Calculated properties

crystal & space group & experimental value & theory & result \\
\hline
Ga5 Ni4 Ru1 & No. 123 & - & PBEsol & elastic constant C33 240.7 GPa; elastic constant C44 93.56 GPa; Poisson's ratio (Hill average) 0.344; longitudinal speed of sound in a polycrystal 5.375 km/s; transverse speed of sound in a polycrystal 2.623 km/s; elastic Debye temperature 381.1 K \\
Mg2 Sr3 & No. 123 & - & PBEsol & elastic constant C33 27.09 GPa; elastic constant C44 16.48 GPa; Poisson's ratio (Hill average) 0.234; longitudinal speed of sound in a polycrystal 3.550 km/s; transverse speed of sound in a polycrystal 2.091 km/s; elastic Debye temperature 203.9 K \\
Au2 Sn1 Sr3 & No. 123 & - & r²SCAN & elastic constant C33 65.14 GPa; elastic constant C44 21.76 GPa; Poisson's ratio (Hill average) 0.278; longitudinal speed of sound in a polycrystal 3.067 km/s; transverse speed of sound in a polycrystal 1.700 km/s; elastic Debye temperature 182.9 K \\
C2 Ga1 Ge1 Hf4 & No. 187 & - & PBEsol & elastic constant C33 279.8 GPa; elastic constant C44 114.5 GPa; Poisson's ratio (Hill average) 0.220; longitudinal speed of sound in a polycrystal 5.103 km/s; transverse speed of sound in a polycrystal 3.057 km/s; elastic Debye temperature 402.1 K \\
Fe1 Nb2 V3 & No. 194 & - & PBEsol & elastic constant C33 296.9 GPa; elastic constant C44 72.76 GPa; Poisson's ratio (Hill average) 0.349; longitudinal speed of sound in a polycrystal 6.372 km/s; transverse speed of sound in a polycrystal 3.065 km/s; elastic Debye temperature 424.1 K \\
Al4 Au1 Ga2 La1 & No. 123 & - & HSE06 & elastic constant C33 145.9 GPa; elastic constant C44 59.79 GPa; Poisson's ratio (Hill average) 0.304 \\
K2TeI4 & I4/mmm & - & r²SCAN & elastic constant C33 15.79 GPa; elastic constant C44 2.85 GPa; Poisson's ratio (Hill average) 0.290; longitudinal speed of sound in a polycrystal 2.057 km/s; transverse speed of sound in a polycrystal 1.119 km/s; elastic Debye temperature 104.4 K \\
Pt2 Si1 & No. 139 & - & PBEsol & elastic constant C33 287.0 GPa; elastic constant C44 68.40 GPa; Poisson's ratio (Hill average) 0.347; longitudinal speed of sound in a polycrystal 4.716 km/s; transverse speed of sound in a polycrystal 2.285 km/s; elastic Debye temperature 308.1 K \\
Ga2 Ru3 V3 & No. 160 & - & PBEsol & elastic constant C33 416.1 GPa; elastic constant C44 87.91 GPa; Poisson's ratio (Hill average) 0.320; longitudinal speed of sound in a polycrystal 6.324 km/s; transverse speed of sound in a polycrystal 3.256 km/s; elastic Debye temperature 459.5 K \\
Pd3Si & I-4 & - & PBEsol & elastic constant C33 269.2 GPa; elastic constant C44 51.03 GPa; Poisson's ratio (Hill average) 0.410 \\
Ga1 Ge1 Te3 & No. 162 & - & LDA & elastic constant C33 29.89 GPa; elastic constant C44 7.53 GPa; highest zone-centre vibration of the computed cell 275.9 cm⁻¹; Poisson's ratio (Hill average) 0.281 \\
As4 Hf3 Ti1 & No. 156 & - & PBEsol & elastic constant C33 217.7 GPa; elastic constant C44 127.2 GPa; Poisson's ratio (Hill average) 0.270; longitudinal speed of sound in a polycrystal 4.848 km/s; transverse speed of sound in a polycrystal 2.722 km/s; elastic Debye temperature 340.0 K \\
Ca2ZnNAs & P4/mmm & - & PBEsol & elastic constant C33 175.1 GPa; elastic constant C44 57.05 GPa; Poisson's ratio (Hill average) 0.211 \\
C4 Nb1 Ta4 & No. 87 & - & PBEsol & elastic constant C33 660.7 GPa; elastic constant C44 149.6 GPa; Poisson's ratio (Hill average) 0.235; longitudinal speed of sound in a polycrystal 6.339 km/s; transverse speed of sound in a polycrystal 3.731 km/s; elastic Debye temperature 538.3 K \\
C2 Ga1 Mg1 V4 & No. 187 & - & PBEsol & elastic constant C33 263.7 GPa; elastic constant C44 99.55 GPa; Poisson's ratio (Hill average) 0.209; longitudinal speed of sound in a polycrystal 7.381 km/s; transverse speed of sound in a polycrystal 4.475 km/s; elastic Debye temperature 638.2 K \\
Al5 Ir4 Rh1 & No. 123 & - & PBEsol & elastic constant C33 374.1 GPa; elastic constant C44 132.3 GPa; Poisson's ratio (Hill average) 0.290; longitudinal speed of sound in a polycrystal 5.627 km/s; transverse speed of sound in a polycrystal 3.059 km/s; elastic Debye temperature 428.6 K \\
As1 O3 Sc1 & No. 160 & - & r²SCAN & elastic constant C33 95.92 GPa; elastic constant C44 24.45 GPa; Poisson's ratio (Hill average) 0.342; longitudinal speed of sound in a polycrystal 5.986 km/s; transverse speed of sound in a polycrystal 2.930 km/s; elastic Debye temperature 400.7 K \\
Ga1 Pt2 Si1 Y1 & No. 129 & - & PBEsol & elastic constant C33 220.2 GPa; elastic constant C44 58.63 GPa; Poisson's ratio (Hill average) 0.398; longitudinal speed of sound in a polycrystal 4.264 km/s; transverse speed of sound in a polycrystal 1.758 km/s; elastic Debye temperature 228.4 K \\
scheelite-type SrMoO$_4$ & - & C33 = 104.19 GPa (single crystal), C44 = 34.9 GPa (ultrasound velocities), Poisson's ratio = 0.301 (Hill average from single-crystal elastic constants, ultrasonic pulse), longitudinal speed of sound = 5.106 km/s (298 K, Hill average from single-crystal elastic constants, ultrasonic pulse), transverse speed of sound = 2.83 km/s (298 K, Hill average from single-crystal elastic constants, ultrasonic pulse), Debye temperature = 252 K (scheelite, from elastic constants) & r²SCAN & elastic constant C33 108.5 GPa; elastic constant C44 36.40 GPa; Poisson's ratio (Hill average) 0.290; longitudinal speed of sound in a polycrystal 5.090 km/s; transverse speed of sound in a polycrystal 2.766 km/s; elastic Debye temperature 375.4 K \\
Ag1 Au1 Zr4 & No. 123 & - & PBEsol & elastic constant C33 149.7 GPa; elastic constant C44 70.98 GPa; Poisson's ratio (Hill average) 0.341; longitudinal speed of sound in a polycrystal 4.467 km/s; transverse speed of sound in a polycrystal 2.194 km/s; elastic Debye temperature 267.9 K \\
S1 Sn1 Y2 & No. 141 & - & HSE06 & elastic constant C33 172.5 GPa; elastic constant C44 27.28 GPa; highest zone-centre vibration of the computed cell 247.3 cm⁻¹; Poisson's ratio (Hill average) 0.245; longitudinal speed of sound in a polycrystal 4.861 km/s; transverse speed of sound in a polycrystal 2.824 km/s \\
Ba2 In1 O4 & No. 139 & - & PBEsol & elastic constant C33 163.7 GPa; elastic constant C44 38.79 GPa; Poisson's ratio (Hill average) 0.299; longitudinal speed of sound in a polycrystal 4.827 km/s; transverse speed of sound in a polycrystal 2.586 km/s; elastic Debye temperature 336.9 K \\
Pt8Te & I4/mmm & - & PBEsol & elastic constant C33 295.8 GPa; elastic constant C44 77.31 GPa; Poisson's ratio (Hill average) 0.397; longitudinal speed of sound in a polycrystal 4.038 km/s; transverse speed of sound in a polycrystal 1.672 km/s; elastic Debye temperature 224.9 K \\
Cu2 Ga1 Hf2 & No. 127 & - & PBEsol & elastic constant C33 176.3 GPa; elastic constant C44 89.56 GPa; Poisson's ratio (Hill average) 0.316; longitudinal speed of sound in a polycrystal 4.430 km/s; transverse speed of sound in a polycrystal 2.297 km/s; elastic Debye temperature 303.0 K \\
La5 N1 S4 & No. 139 & - & PBEsol & elastic constant C33 207.7 GPa; elastic constant C44 27.61 GPa; Poisson's ratio (Hill average) 0.282; longitudinal speed of sound in a polycrystal 5.055 km/s; transverse speed of sound in a polycrystal 2.783 km/s; elastic Debye temperature 323.2 K \\
Ti4Pd4Zn & I4/mmm & - & PBEsol & elastic constant C33 197.4 GPa; elastic constant C44 54.92 GPa; Poisson's ratio (Hill average) 0.364; longitudinal speed of sound in a polycrystal 5.229 km/s; transverse speed of sound in a polycrystal 2.415 km/s; elastic Debye temperature 328.9 K \\
ScAsTe & P4/nmm & - & PBEsol & elastic constant C33 120.7 GPa; elastic constant C44 35.09 GPa; Poisson's ratio (Hill average) 0.268; longitudinal speed of sound in a polycrystal 4.652 km/s; transverse speed of sound in a polycrystal 2.620 km/s; elastic Debye temperature 312.8 K \\
As4 Hg1 In4 Se1 & No. 160 & - & PBEsol & elastic constant C33 99.65 GPa; elastic constant C44 20.85 GPa; Poisson's ratio (Hill average) 0.310 \\
Mo1 Nb8 & No. 139 & - & PBEsol & elastic constant C33 274.2 GPa; elastic constant C44 10.41 GPa; Poisson's ratio (Hill average) 0.438; longitudinal speed of sound in a polycrystal 4.976 km/s; transverse speed of sound in a polycrystal 1.650 km/s; elastic Debye temperature 216.4 K \\
Ir5 Ru4 & No. 139 & - & PBEsol & elastic constant C33 621.8 GPa; elastic constant C44 297.3 GPa; Poisson's ratio (Hill average) 0.227; longitudinal speed of sound in a polycrystal 6.178 km/s; transverse speed of sound in a polycrystal 3.670 km/s; elastic Debye temperature 505.4 K \\
Ag2 Pd5 Zr1 & No. 139 & - & PBEsol & elastic constant C33 217.9 GPa; elastic constant C44 90.01 GPa; Poisson's ratio (Hill average) 0.329; longitudinal speed of sound in a polycrystal 4.822 km/s; transverse speed of sound in a polycrystal 2.435 km/s; elastic Debye temperature 325.1 K \\
In2 Ir1 Mg4 Pt1 & No. 187 & - & PBEsol & elastic constant C33 144.4 GPa; elastic constant C44 23.66 GPa; Poisson's ratio (Hill average) 0.352; longitudinal speed of sound in a polycrystal 4.138 km/s; transverse speed of sound in a polycrystal 1.978 km/s; elastic Debye temperature 247.3 K \\